First-principles data

r2SCAN meta-GGA predicts that barium thorium tin carbide (Ba2Th3Sn3C) in P63/mcm has a mean atomic volume of 31.2 Å3/atom.
r2SCAN meta-GGA gives La2Cm4O11 in P21/c a mean atomic volume of 14.8 Å3/atom.
r2SCAN meta-GGA gives CaHfGeO5 in C2/c a mean atomic volume of 13.3 Å3/atom.
r2SCAN meta-GGA gives palladium hafnium zirconium oxide (PdHf4Zr3O16) in P1 a mean atomic volume of 11.6 Å3/atom.
r²SCAN+U gives Ca3Mn2Si4O14 in C2/c a mean atomic volume of 11.8 Å3/atom.
r2SCAN meta-GGA predicts that silver gold selenide (AgAuSe) in C2/m has a mean atomic volume of 22.1 Å3/atom.
r2SCAN meta-GGA gives CuAlSi2P4 in I-42m a mean atomic volume of 18.4 Å3/atom.
r²SCAN+rVV10 predicts that Ge26Te3Se in Pm has a mean atomic volume of 24.2 Å3/atom.
r2SCAN meta-GGA predicts that zirconium oxide (Zr11O6) in P31m has a mean atomic volume of 15.9 Å3/atom.
r²SCAN+rVV10 predicts that strontium bismuth oxide (Sr2Bi2O5) in P-3 has a mean atomic volume of 20.5 Å3/atom.
HSE06 hybrid DFT predicts that strontia in P63/mmc has a mean atomic volume of 17.0 Å3/atom. Experimentally, SrO (Fm-3m) has a volume of 14.99 Å³/atom (diffraction).
r2SCAN meta-GGA gives rubidium calcium oxide (Rb2CaO2) in I-42d a mean atomic volume of 20.7 Å3/atom.
r2SCAN meta-GGA gives sodium lanthanum titanium oxide (NaLaTiO4) in P4/nmm a mean atomic volume of 13.2 Å3/atom.
r2SCAN meta-GGA predicts that rubidium copper aluminum oxide (RbCu2Al3O6) in P21/m (without spin polarization) has a mean atomic volume of 13.4 Å3/atom.
r2SCAN meta-GGA predicts that calcium manganese beryllium arsenide (Ca7Mn16BeAs16) in Pm has a mean atomic volume of 21.4 Å3/atom.
rev-vdW-DF2 gives Ru11HClO47 in P1 a mean atomic volume of 15.7 Å3/atom.
r2SCAN meta-GGA predicts that Hf4NbC4N in Imm2 has a mean atomic volume of 12.1 Å3/atom.
r2SCAN meta-GGA gives Co6Pt18BP3 in P4/mmm a mean atomic volume of 14.4 Å3/atom.
HSE06 hybrid DFT predicts that SnGeSi6 in R3m has a mean atomic volume of 22.0 Å3/atom.
r2SCAN meta-GGA predicts that Li3InGeSe5 in Pna21 has a mean atomic volume of 24.9 Å3/atom.
r2SCAN meta-GGA gives Sr6Mn2Fe2O13 in Cmmm a mean atomic volume of 13.0 Å3/atom.
r2SCAN meta-GGA predicts that thallous oxide in Immm has a mean atomic volume of 27.7 Å3/atom. As measured, Tl2O (R-3m) has a volume of 22.51 Å³/atom (diffraction).
r²SCAN+rVV10 predicts that CsSe4S5 in P-1 has a mean atomic volume of 30.4 Å3/atom.
r2SCAN meta-GGA predicts that Sc2Zr3CoNi4Sn5 in C2 has a mean atomic volume of 19.3 Å3/atom.